Computed values

Task: estimate the r²SCAN result for the point defect Na_Sr in SrRuIr2Ga4 (space group R-3m) (substitution level 1/4).
Answer: a-axis length 4.198 angstrom, c-axis length 27.61 angstrom, ⟨d⟩ from the doped site to its 6 NNs 3.139 angstrom and ΔV/V (per-atom volumes) -0.697 %

Task: estimate the r²SCAN result for the point defect Ge_P (site 4 of 4) in In7P4As3 (space group P1) (substitution level 1/8).
Answer: a-axis length 4.216 angstrom, cell parameter along the b axis 9.554 angstrom, c-axis length 10.43 angstrom, ⟨d⟩ from the doped site to its 4 NNs 2.610 angstrom and ΔV/V (per-atom volumes) 0.857 %

Task: estimate the HSE06 result for Mg2AgGaSe4 (space group I-42m).
Answer: a-axis length 6.019 angstrom, c-axis length 11.38 angstrom, D_calc 4.368 g/cc, average nearest-neighbour interatomic distance 2.490 angstrom and average bond length from Mg to its 4 closest atoms 2.575 angstrom

Q: What does HSE06 give for Cd4HgS4Se (space group R3m)?
A: The a-axis length is 4.203 angstrom, the c-axis length is 51.48 angstrom, the D_calc is 5.423 g/cc, the average nearest-neighbour interatomic distance is 2.560 angstrom and the minimum interatomic distance is 2.544 angstrom.

Q: What does r²SCAN give for Sc3Ir2Co (space group P-3m1)?
A: The a-axis length is 4.520 angstrom and the c-axis length is 11.07 angstrom.

Q: What does HSE06 give for a 2D sheet of Mo3S2Se4?
A: The a-axis length is 3.237 angstrom, the cell parameter along the b axis is 16.81 angstrom and the thickness between the outermost atoms is 3.370 angstrom.

Task: estimate the HSE06 result for the point defect La_Y in Y2ScN3 (space group P-3m1) (substitution level 1/18).
Answer: a-axis length 3.376 angstrom, c-axis length 8.265 angstrom, ⟨d⟩ from the doped site to its 6 NNs 2.495 angstrom and ΔV/V (per-atom volumes) 1.085 %

Q: What does r²SCAN give for the point defect Fe_Si in A15 trimolybdenum silicide (substitution level 1/8)?
A: The a-axis length is 4.889 angstrom, the ⟨d⟩ from the doped site to its 12 NNs is 2.738 angstrom and the ΔV/V (per-atom volumes) is 0.246 %.

Task: estimate the r²SCAN result for the point defect Ag_Au (14-fold site) in Mg4Au3As (space group R-3m) (substitution level 1/12).
Answer: a-axis length 4.639 angstrom, c-axis length 23.29 angstrom, ⟨d⟩ from the doped site to its 14 NNs 3.051 angstrom and ΔV/V (per-atom volumes) 0.035 %

Measurements on NaBa2O6I (Fm-3m) find a = 8.334 Å (time-of-flight neutron powder diffraction).
Q: What does HSE06 give for NaBa2O6I (space group Fm-3m)?
A: The a-axis length is 8.336 angstrom, the D_calc is 5.968 g/cc, the average nearest-neighbour interatomic distance is 2.127 angstrom and the minimum interatomic distance is 1.866 angstrom.

Q: What does HSE06 give for the point defect Te_S in SrLa2S2F4 (space group I4/mmm) (substitution level 1/8)?
A: The a-axis length is 4.083 angstrom, the c-axis length is 19.97 angstrom, the ⟨d⟩ from the doped site to its 9 NNs is 3.204 angstrom and the ΔV/V (per-atom volumes) is 2.384 %.

Q: What does r2SCAN+rVV10 give for Ca2HgI4 (space group R-3m)?
A: The a-axis length is 4.437 angstrom and the c-axis length is 49.74 angstrom.